Calculated properties

Calculations on CuZr [Cm] with DFT (LDA) yield a density of states within about 0.2 eV of the Fermi level of 1.002 states/eV per atom.

Calculations on ordered NbS1.5Se0.5 [P3m1] (ε_biax = +2% in the (0001) plane) with DFT (r2SCAN) yield a density of states within about 0.2 eV of the Fermi level of 0.890 states/eV per atom.

Calculations on TiNi3 [Pm-3m] (on the lattice of TiPt3) with DFT (LDA) yield a density of states within about 0.2 eV of the Fermi level of 1.139 states/eV per atom, a mean Fermi velocity of 1.096 10⁵ m/s and a largest spin moment on one atom of 0.000 μB.

With DFT-PBEsol, we obtain for HgGa5 [P-6m2] a density of states within about 0.2 eV of the Fermi level of 0.354 states/eV per atom.

With revPBE, we obtain for WN [P63/mmc] a density of states within about 0.2 eV of the Fermi level of 0.304 states/eV per atom.

With DFT (r2SCAN), we obtain for CoPtSi2 [Pmc21] (+2.25% shear, axes [100] and [010]) a density of states within about 0.2 eV of the Fermi level of 0.196 states/eV per atom, an energy relative to the unstrained cell of 2.746 meV/atom and a shear stress of 2.952 GPa.

Calculations on Cs2AuMnCl6 [P-3m1] with DFT-PBE yield a density of states within about 0.2 eV of the Fermi level of 0.536 states/eV per atom, a spin polarisation near the Fermi level of 79.43 % and a largest spin moment on one atom of 4.045 μB.

With DFT-PBEsol, we obtain for AsTe [F-43m] a density of states within about 0.2 eV of the Fermi level of 0.695 states/eV per atom, a mean Fermi velocity of 7.047 10⁵ m/s and an energy relative to the rocksalt structure of 401.5 meV/atom.

Calculations on Ru2Rh [C2/c] with DFT (LDA) yield a density of states within about 0.2 eV of the Fermi level of 0.928 states/eV per atom.

With MS2, we obtain for WHfCN [P4/mmm] (lattice fixed to that of TiHfCN) a density of states within about 0.2 eV of the Fermi level of 0.492 states/eV per atom and a mean Fermi velocity of 6.467 10⁵ m/s.

Calculations on CdGa2As2 [Cmmm] (at 2 GPa) with DFT (LDA) (remark: doubtful) yield a density of states within about 0.2 eV of the Fermi level of 0.390 states/eV per atom.

Calculations on Li4In2GaBi [R-3m] with rSCAN (remark: doubtful) yield a density of states within about 0.2 eV of the Fermi level of 0.292 states/eV per atom.

With DFT-PBE, we obtain for Li2PtOsO6 [R-3] a density of states within about 0.2 eV of the Fermi level of 0.427 states/eV per atom.

Calculations on ordered YAl2.5In0.5 [I4/mmm] with DFT-PBEsol yield a density of states within about 0.2 eV of the Fermi level of 0.370 states/eV per atom.

With DFT-PBEsol, we obtain for Ni3Si [Pm-3m] (remark: doubtful) a density of states within about 0.2 eV of the Fermi level of 0.456 states/eV per atom.

With rev-vdW-DF2, we obtain for TiMoSi4 [Amm2] (+3% biaxial strain in the (001) plane) a density of states within about 0.2 eV of the Fermi level of 0.711 states/eV per atom.

With DFT (LDA), we obtain for CoCuC2 [Amm2] a density of states within about 0.2 eV of the Fermi level of 0.750 states/eV per atom, a mean Fermi velocity of 2.087 10⁵ m/s, a spin polarisation near the Fermi level of -30.43 % and a largest spin moment on one atom of 0.697 μB.

Calculations on TiVWGe6 [P2] (ε_[010] = -1.2%, uniaxial) with DFT (r2SCAN) yield a density of states within about 0.2 eV of the Fermi level of 0.432 states/eV per atom.

Calculations on VNiF [R3m] with DFT-PBEsol yield a density of states within about 0.2 eV of the Fermi level of 0.901 states/eV per atom and a mean Fermi velocity of 2.779 10⁵ m/s.

Calculations on SrZrNi4P4 [C2/m] (ε_biax = -1.5% in the (100) plane) with optB86b-vdW yield a density of states within about 0.2 eV of the Fermi level of 0.315 states/eV per atom.

With DFT (LDA), we obtain for AlMoN2 [P-3m1] a density of states within about 0.2 eV of the Fermi level of 0.278 states/eV per atom and a mean Fermi velocity of 6.549 10⁵ m/s.

Calculations on HfSnSe4 [P-4m2] (under 2 GPa pressure) with DFT-PBE yield a density of states within about 0.2 eV of the Fermi level of 0.202 states/eV per atom.

With DFT (r2SCAN), we obtain for fcc Co a density of states within about 0.2 eV of the Fermi level of 0.687 states/eV per atom, a mean Fermi velocity of 5.366 10⁵ m/s, a spin polarisation near the Fermi level of -65.23 % and a largest spin moment on one atom of 1.952 μB. Measurements on Co (cubic close-packed (fcc), nanocrystalline, Fm-3m) find an ordered moment of 1.8 μB (film, 21.6 nm, for Co, 300 K, SQUID magnetometry).

Calculations on Fe6CoNi [P4/mmm] (lattice fixed to that of Fe6PtNi) with DFT-PBEsol yield a density of states within about 0.2 eV of the Fermi level of 0.854 states/eV per atom, a spin polarisation near the Fermi level of -51.90 % and a largest spin moment on one atom of 2.644 μB.

With LAK, we obtain for SiSn [P3m1] (+2% biaxial strain in the (11-20) plane, other dimensions held) a density of states within about 0.2 eV of the Fermi level of 0.123 states/eV per atom.

With LAK, we obtain for WMo2CrN4 [P-3m1] a density of states within about 0.2 eV of the Fermi level of 0.461 states/eV per atom.

Calculations on ordered Pt2Ge0.5Si0.5 [P-6m2] with DFT-PBE yield a density of states within about 0.2 eV of the Fermi level of 0.442 states/eV per atom.

Calculations on LaGaGe [P-6m2] with DFT (r2SCAN) (remark: doubtful) yield a density of states within about 0.2 eV of the Fermi level of 0.227 states/eV per atom.

With DFT (LDA), we obtain for Rh [Fm-3m] a density of states within about 0.2 eV of the Fermi level of 1.256 states/eV per atom and a mean Fermi velocity of 6.268 10⁵ m/s.

Calculations on Fe2O3 [R-3c] (+1.6% biaxial strain in the (0001) plane, other dimensions held) with DFT-PBEsol (remark: doubtful: the run may have ended in a false, metastable or unconverged electronic or spin state) yield a density of states within about 0.2 eV of the Fermi level of 0.846 states/eV per atom, a spin polarisation near the Fermi level of -94.86 %, a largest spin moment on one atom of 0.939 μB, an energy relative to the unstrained cell of 7.179 meV/atom and a mean in-plane stress, positive in tension of 9.224 GPa. Experiment gives unstrained Fe2O3 (α, corundum, R-3c) an ordered moment of 5 μB (for Fe, approximate, neutron diffraction).

Calculations on Hf2TiMoC4 [C2/m] (-1.5% [010] uniaxial strain, lateral dimensions fixed) with DFT-PBEsol yield a density of states within about 0.2 eV of the Fermi level of 0.340 states/eV per atom, an energy relative to the unstrained cell of 4.661 meV/atom and a uniaxial stress, positive in tension of -8.590 GPa.

With DFT (LDA), we obtain for MnAs [P63/mmc] (input structure in space group P63/mmc) a density of states within about 0.2 eV of the Fermi level of 0.918 states/eV per atom, a mean Fermi velocity of 3.176 10⁵ m/s, a spin polarisation near the Fermi level of -30.76 %, a largest spin moment on one atom of 1.952 μB and an energy relative to the Pnma structure of 117.4 meV/atom. Experimentally, it has an ordered moment of 3.4 μB (NiAs type, for Mn).